Simulation summary

At the r2SCAN+rVV10 level, InLa₄RbTe₄ (P3̄m1) shows a theoretical E_gap of 0.0 eV.
According to r2SCAN+U, GeV₂O₇ (Pa3̄) has a ρ of 3.25 g/cc and an energy relative to competing phases of 21 meV per atom.
According to HSE06+D3, NaNbO3 (R3c) has a theoretical minimum direct band gap of 4.37 eV, a theoretical band gap including spin-orbit coupling of 4.34 eV, a ρ of 4.71 g/cc and an energy relative to competing phases of -51 meV per atom. Experimentally, NaNbO3 (Pbcm) has a smallest direct gap of 4.45 eV (295 K, spectroscopic ellipsometry) and a band gap of 3.78 eV (295 K, spectroscopic ellipsometry). Experimentally, NaNbO3 (orthorhombic, Pbcm) has a density of 4.55 g/cm³.
According to GGA-PBEsol, La3SnN (Pm-3m) has an average volume per atom of 26 Å³/atom.
According to r2SCAN+rVV10, Ir₂SnTe₂S (P2₁/c) has a ρ of 10.47 g/cc, an energy relative to competing phases of 0 meV per atom and a cohesive energy per atom of 4.85 eV per atom.
According to HSEsol, In₄Ag₃O₈ (R3̄m) has a site magnetic moment (max.) of 0.17 Bohr magnetons and a saturation magnetic polarisation J_s of 0.05 T.
According to r²SCAN, WSb₂O₆ (Pc) has an average volume per atom of 14 Å³/atom. In the lab, WSb2O6 (P-1) shows a volume of 14.04 Å³/atom (295 K, diffraction).
According to r2SCAN+D4, W₃V₂O₁₄ (P1) has a ρ of 5.62 g/cc and an energy relative to competing phases of 45 meV per atom.